Calculated properties

At the MVS level, rhombohedral Li$_2$KSb [No. 160] (remark: doubtful) shows an orientationally averaged effective hole mass (harmonic average) of 0.477 m₀.
According to BLYP, Ti3TaIn2C2 [P3m1] has a density of states within about 0.2 eV of the Fermi energy of 0.424 states/eV per atom.
According to DFT-HSE06, wurtzite SiGe (+3.6% shear strain between [11-20] and [0001]) has a calculated energy band gap of 0.8 eV. Experiment gives Si0.5Ge0.5 (alloy, amorphous) an optical gap of 1.45 eV (film, hydrogenated a-Si,Ge:H, about 50 at.% Ge, glow discharge, Tauc plot).
According to DFT-PBEsol, trigonal Sc$_6$O [No. 162] has a density of states within about 0.2 eV of the Fermi energy of 1.476 states/eV per atom.
At the TM level, hexagonal SnPdLa [No. 189] (+3% uniaxial strain along [11-20]) shows a density of states within about 0.2 eV of the Fermi energy of 0.298 states/eV per atom.
At the DFT-r2SCAN level, Co2MnNiB2 [Fmm2] (+1.5% shear strain between [001] and [100]) shows a net spin moment of 1.1 Bohr magnetons per atom.
At the v2-sregTM level, hexagonal ZrLaSi$_3$ [No. 194] shows a density of states within about 0.2 eV of the Fermi energy of 0.245 states/eV per atom.
According to rSCAN, CuSn2 [Fm-3m] (remark: doubtful: it includes the strain energy of another functional's geometry) has an E$_f$ of 0.1 eV/atom.
According to HSE12, tetragonal Al$_3$NiCoRu [No. 99] (-2% biaxial strain in the (001) plane) has a calculated energy band gap of 0.0 eV.
According to DFT-r2SCAN, orthorhombic AlGa$_3$N$_2$P$_2$ [No. 35] (remark: doubtful: differences from other cells or methods may come from unequal k-meshes, smearings or other settings; without LO-TO splitting) has a maximum zone-center phonon frequency (no LO-TO splitting) of 554 cm-1.
According to DFT-PBEsol, hexagonal MoP has a cell volume per atom of 14 Å³ per atom. When MoP (P-6m2) is measured, the volume is 14.35 Å³/atom (diffraction).
At the DFT-HSE06 level, cubic perovskite MgCsCl$_3$ [No. 221] shows a calculated E$_g$ (direct) of 5.672 eV. In experiments on MgCsCl3 (P63/mmc), the band gap is 8.5 eV.
According to DFT-r2SCAN, Ag2AlSn [P4/mmm] has an out-of-plane (c-axis) ρλ product of 10.91 10⁻¹⁶ Ω m².
According to DFT-PBEsol, BaAu3In [I4mm] has a density of states within about 0.2 eV of the Fermi energy of 0.400 states/eV per atom.
At the DFT-HSE06 level, rhombohedral In$_3$ScO$_6$ [No. 146] (on the lattice of YIn3O6) shows a calculated E$_g$ (direct) of 3.417 eV.
According to DFT-HSE06, rock-salt InAs [Fm-3m] (+2% biaxial strain in the (001) plane, other dimensions held) has a density of states within about 0.2 eV of the Fermi energy of 0.517 states/eV per atom, a mean Fermi speed of 8.586 10⁵ m/s, a strain-induced change in total energy of 9.899 meV/atom and a mean in-plane stress σ$_∥$ (positive = tensile) of 3.282 GPa.
According to DFT-r2SCAN, ZrAgSi [P-6m2] has a cell volume per atom of 18 Å³ per atom.
According to DFT-PBEsol, hexagonal Mg$_2$Pd$_4$YCa [No. 187] has a density of states within about 0.2 eV of the Fermi energy of 0.413 states/eV per atom, a G$_{VRH}$ of 32.34 GPa, an isotropic Young's modulus in the Voigt–Reuss–Hill (VRH) scheme of 85.54 GPa, an elastic constant C$_{11}$ of 128.7 GPa, an elastic constant C$_{12}$ of 63.61 GPa and an elastic constant C$_{13}$ of 56.87 GPa.
At the DFT-PBEsol level, trigonal CuW$_2$CS$_2$ [No. 156] (remark: without LO-TO splitting) shows a maximum zone-center phonon frequency (no LO-TO splitting) of 667 cm-1.
According to DFT-PBEsol, ScGaWO6 [P-31c] has a m$_e$* of 1.11 m₀.
At the DFT-r2SCAN level, GaAlAsSb [P3m1] (at 2 GPa) (remark: doubtful: the pseudopotential, basis or grid may have caused an error) shows a lowest optical-branch frequency at the BZ center (negative for an imaginary mode) of 56.62 cm-1.
At the HSE06+D3(BJ) level, PN2F5 [Immm] shows a lowest optical-branch frequency at the BZ center (negative for an imaginary mode) of -397.1 cm-1.
At the DFT-PBEsol level, rhombohedral AlGa$_5$P$_2$As$_4$ [No. 146] (+3.6% uniaxial strain along [1-100], other dimensions held) (remark: without LO-TO splitting) shows a maximum zone-center phonon frequency (no LO-TO splitting) of 392 cm-1.
At the DFT-HSE06 level, trigonal Ni$_2$LaMgAs$_2$ [No. 164] shows an elastic constant C$_{33}$ of 165.2 GPa, an elastic constant C$_{44}$ of 56.43 GPa, a Hill-averaged Poisson ratio of 0.279, a speed of sound (longitudinal, polycrystalline) of 5.189 km s⁻¹, a transverse wave speed c$_T$ in a polycrystalline solid of 2.873 km s⁻¹ and a Debye temperature from elastic constants of 369.3 K.
According to DFT-PBEsol, GaAsS3Se [P1] has an orientationally averaged effective hole mass (harmonic average) of 0.798 m₀, a G$_{VRH}$ of 12.90 GPa, an isotropic Young's modulus in the Voigt–Reuss–Hill (VRH) scheme of 31.78 GPa, a Hill-averaged Poisson ratio of 0.231 and a speed of sound (longitudinal, polycrystalline) of 3.163 km s⁻¹.
According to DFT-PBEsol, tetragonal PdV$_2$ [No. 129] (at 6 GPa) has a density of states within about 0.2 eV of the Fermi energy of 0.856 states/eV per atom.
At the SOGGA level, trigonal Hg$_4$Pb$_2$STe$_5$ [No. 156] (remark: without LO-TO splitting) shows a maximum zone-center phonon frequency (no LO-TO splitting) of 172 cm-1.
At the GW (G₀W₀@r2SCAN) level, orthorhombic Mo$_3$WTe$_8$ [No. 44] (+3% biaxial strain in the (010) plane) shows a calculated energy band gap of 0.8 eV.
According to DFT-r2SCAN, trigonal Bi$_2$SnCdK$_2$ [No. 156] (on the lattice of K2PbSnBi2) has a lowest optical-branch frequency at the BZ center (negative for an imaginary mode) of 17.71 cm-1.
According to r2SCAN+D3(BJ)-ATM, monoclinic NbAlO$_4$ has an E$_f$ of -3.1 eV/atom.
At the DFT-r2SCAN level, monoclinic ZnCd$_3$Ca$_2$O$_6$ [No. 5] shows a G$_{VRH}$ of 15.70 GPa, an isotropic Young's modulus in the Voigt–Reuss–Hill (VRH) scheme of 44.28 GPa, a Hill-averaged Poisson ratio of 0.410, a speed of sound (longitudinal, polycrystalline) of 4.989 km s⁻¹ and a transverse wave speed c$_T$ in a polycrystalline solid of 1.949 km s⁻¹.
At the HSE12s level, L12 Ni$_3$Mn [No. 221] (-2% uniaxial strain along [110]) (remark: doubtful) shows a cell volume per atom of 13 Å³ per atom. Measurements on unstrained Ni3Mn (Pm-3m) find a volume of 11.60 Å³/atom (diffraction).